DFT results

With MS2, we obtain for TiHfMg4O8 (No. 17) (remark: doubtful) a hole mass (harmonic mean over directions) of 1.595 m_e.

Experimentally, BN (P63mc) has a bulk modulus of 375 GPa (synchrotron powder diffraction in a diamond anvil cell to 66 GPa). Calculations on w-BN (P63mc) with MACE-MPA-0 (machine-learned potential) yield a bulk modulus of 401 GPa.

With GGA-PBE, we obtain for GeSi2O6 (No. 5) (at the lattice parameters of SnSi2O6) a calculated band gap of 4.30 eV.

Calculations on NiAgCu2 (P4/mmm) with rSCAN yield a calculated band gap of 0.00 eV.

Calculations on In3GaSb4 (R3m) with PET-OMat-S (machine-learned potential) (remark: without LO-TO splitting) yield a highest zone-center phonon frequency of 191 cm-1.

Calculations on dizirconium silicide (Zr2Si) (No. 140) (biaxial ε∥ = +1.5%, (001) plane) with revPBE yield a density of states within about 0.2 eV of the Fermi level of 0.492 states/eV per atom.

With GGA-PBE, we obtain for bismuth manganite (BiMnO3) (No. 146) (remark: not the ground state) a volume of 12.6 Å³/atom.

Calculations on PtAgCuAl (Pmmm) with GGA-PBE yield a lattice constant a of 3.634 Å, a lattice constant b of 3.900 Å, a lattice constant c of 4.179 Å, a density of 11.03 g/cm³ and a mean distance to the nearest neighbour of 2.665 Å.

With GGA-PBE, we obtain for In4SbBi3 (No. 51) (25% unlike-species pairs, Pmma ordering) a lattice constant a of 7.066 Å, a lattice constant b of 7.065 Å, a lattice constant c of 9.829 Å, a density of 8.176 g/cm³ and a mean distance to the nearest neighbour of 3.114 Å.

With PBE+D3(BJ), we obtain for Sn4SrBa3O12 (No. 25) (uniaxial strain ε = +1.2% along [100]) a calculated band gap of 1.06 eV.

With GGA-PBEsol, we obtain for SnMo6S8 (No. 148) (uniaxial strain ε = +1.6% along [0001]) a mean transverse strain of -0.579 %.

Calculations on Na2TiMoO6 (P4/mmm) with r²SCAN yield a volume of 11.5 Å³/atom.

Calculations on selenium (Se) (No. 152) (biaxial ε∥ = +2%, (0001) plane) with DFT-LDA yield an energy relative to the unstrained cell of 2.050 meV/atom and a mean in-plane stress, positive in tension of 0.782 GPa.

With GGA-PBEsol, we obtain for Al2GaIn3N6 (No. 8) (biaxial ε∥ = -2.4%, (001) plane) a calculated band gap of 0.86 eV.

With r²SCAN, we obtain for vacancy-ordered double perovskite cesium hexachlorotellurate (No. 225) (biaxial ε∥ = +1%, (001) plane) (remark: doubtful) a hole mass (harmonic mean over directions) of 2.537 m_e.

Calculations on WSe2 (P63/mmc) (on the lattice of WS2) with rev-vdW-DF2 yield a lowest optical phonon at the zone centre (negative if imaginary) of 40.31 cm⁻¹.